Simulation summary

[time-dependent r2SCAN] As4 Ba3 Pt4 [Immm]: main peak of electron energy loss by TDDFT = 25.3 eV
[r2SCAN+rVV10] chalcopyrite magnesium silicon arsenide: lattice thermal conductivity along a at 300 K by the Boltzmann equation in r2SCAN = 19.67 W/(m K), lattice thermal conductivity along b at 300 K by the Boltzmann equation in r2SCAN = 19.67 W/(m K), lattice thermal conductivity along c at 300 K by the Boltzmann equation in r2SCAN = 19.82 W/(m K), free path beyond which half of the heat is carried at 300 K by the Boltzmann equation in r2SCAN = 215.2 nm, mean lattice thermal conductivity with one isotope of each element at 300 K by the Boltzmann equation in r2SCAN = 19.94 W/(m K), share of the heat-carrying phonons' scattering that is by four-phonon collisions at 300 K by the Boltzmann equation in r2SCAN = 10.7 %
[r2SCAN+rVV10] Ag5 Cl7 [P1̄]: shear modulus = 11 GPa, Young's modulus = 31 GPa
[r2SCAN meta-GGA] Au4 Ga2 Na1 [P2₁/c]: volume = 18.3 Å³/atom; vs measured: volume 18.04 Å³/atom (293 K, diffraction)
[a photodiode's simulation (drift-diffusion, with HSE06's gap and AMSET on r2SCAN's bands)] BaGe4O9 [P321]: photodiode bandwidth = 2.60 GHz, bandwidth-efficiency product = 2.60 GHz, saturation current density = 219.1 A/cm², quantum efficiency at 193 nm = 100 %
[r2SCAN+rVV10] Ga2AlSb3 [I-4m2]: density = 5.13 g/cm³, energy above competing phases = 3 meV/atom, cohesive energy = 3.25 eV/atom
[r2SCAN meta-GGA] antiperovskite Mn₃PdN: volume = 12.6 Å³/atom; vs measured: volume 12.60 Å³/atom (diffraction)
[HSE06 hybrid DFT] O8 Sn1 Ti3 [Immm]: calculated band gap = 3.39 eV
[r2SCAN meta-GGA] Ag2 Ge1 Hg1 S3 Te1 [P1], gap: own, wavelength: 2000, thickness: 500: calculated height of the onset of absorption above the band gap = 0.09 eV, calculated Kane energy of the transition across the least direct gap = 2.21 eV, refractive index at 2000 nm = 2.83, birefringence at 2000 nm = 0.185
[DD-r2SCANH with spin-orbit coupling] O4 Sb1 Tl1 [P2₁/c]: excess of the least direct gap over the band gap by DD-r2SCANH = 0.06 eV
[HSE06 hybrid DFT] Co1 Nb1 O4 [C2/m]: calculated least direct gap = 3.37 eV
[r2SCAN meta-GGA] Mg1 O1 Sc3 [Pm3̄m]: phonon-limited resistivity at 300 K along the best direction in r2SCAN, with any correction for spin-orbit coupling = 27.90 μΩ cm
[r2SCAN meta-GGA] ScGaN2 [Pna21]: calculated Kane energy of the transition across the least direct gap = 0.00 eV
[Boltzmann equation in the hybrid HSE06] Ba1 Cl1 N3 [P2₁/m]: mean width of the phonons, as a share of their frequency, in HSE06 at 300 K = 8.9 %
[r2SCAN meta-GGA] Sb1 Sc5 Te5 [C2/m]: resistivity at 300 K of a square wire 8 nm wide in r2SCAN = 47.4 μΩ cm
[r2SCAN meta-GGA] Pd6 Zn1 Zr1 [P4/mmm], (100) surface plane: work function = 4.67 eV
[r2SCAN meta-GGA] Cd1 S1 Se1 Zn1 [R3m]: volume = 23.9 Å³/atom
[r2SCAN meta-GGA] purple plague (AuAl₂) [Fm3̄m], (111) surface plane: surface energy = 1.21 J/m2
[r2SCAN, of the electrons alone, at long wavelengths] Cd1 S4 Sn1 Tl2 [I4̄2m]: birefringence = 0.148, refractive index = 2.664
[Meep, on r2SCAN] Mg1 Zr2 [R3̄m]: wire-grid extinction ratio at 193 nm = 10.6 dB, wire-grid transmittance at 193 nm = 26 %
[r2SCAN meta-GGA] La2 Se1 Sn1 [I4₁/amd]: volume = 32.4 Å³/atom
[r2SCAN meta-GGA] B2 Ta3 [P4/mbm], (111) surface plane: work function = 4.57 eV
[r2SCAN meta-GGA] C40 chromium disilicide: density = 5.17 g/cm³, energy above competing phases = 21 meV/atom, cohesive energy = 4.52 eV/atom; vs measured: density 4910 kg/m³ (C40)
[r2SCAN meta-GGA] InVO₄ (indium vanadate) [Cmcm]: calculated band gap = 3.59 eV
[r2SCAN meta-GGA] ordered ZnSe₀.₅S₀.₅ [R3m], (112̄0) surface plane: ionization energy = 6.07 eV
[HSE06 hybrid DFT] Ag3 Pm1 Te3 [R3̄]: volume = 28.7 Å³/atom
[MPB, on r2SCAN with the gap of HSE06] Ca10 In1 Nb5 O24 [P1]: shortest wavelength at which a waveguide's dispersion is anomalous = 628 nm
[r2SCAN meta-GGA] Se1 Si2 [Cmcm], (001) surface plane (remark: perhaps lowered by a distortion): surface energy = 0.88 J/m2
[r2SCAN meta-GGA] Cd3Te2S [Cc]: net magnetic moment = 0.00 μB/atom
[r2SCAN+U] FeOF (iron oxyfluoride) [P4₂/m]: net magnetic moment = 0.00 μB/atom
[r2SCAN meta-GGA] K1 Na2 Sb1 [Fm3̄m]: shear modulus = 15 GPa, Young's modulus = 37 GPa
[r2SCAN meta-GGA] Cu3 Sn1 [P6₃/mmc]: bulk modulus = 124 GPa; vs measured: Cu3 Sn1 (Pmmn): bulk modulus 113.8 GPa (ultrasonic pulse-echo)